Simulation summary

Formula; Symmetry; Case; Method; Remark; Result; measured
ilmenite BiNaO3; R-3; +5.4% shear, axes [11-20] and [1-100]; PBE+D3; -; calculated band gap 0.91 eV; unstrained BiNaO3 (R-3): band gap = 2.53 eV
Fe5Mn3; Im-3m; -; PET-OMat-S (machine-learned potential); without LO-TO splitting; top zone-centre optical mode 316 cm⁻¹; -
PdSb3; Im-3; -; HSEsol; -; calculated band gap 0.00 eV; -
AlCr2VO6; R3; +2% (0001) biaxial strain; PW91; not the ground state; largest local spin magnetic moment μ_spin 2.917 Bohr magnetons; -
AuInSe2; P3m1; -; AM05; -; ΔE_f -0.23 eV/atom; -
SbAs; P2_1/m; -; MACE-MPA-0 (machine-learned potential); doubtful: it relaxed to a cell whose proportions differ from the given one's by over 8%; volume per atom 28.2 Å³ per atom; SbAs (R-3m): volume = 25.35 Å³/atom (diffraction)
MnSe; P63/mmc; -; r2SCAN meta-GGA; "not the ground state; doubtful: it relaxed to a cell whose proportions differ from the given one's by over 8%; without LO-TO splitting"; top zone-centre optical mode 243 cm⁻¹; -
Al11Cu3Ni4; Amm2; -; DFT (PBE); -; net spin moment 0.00 Bohr magnetons per atom; -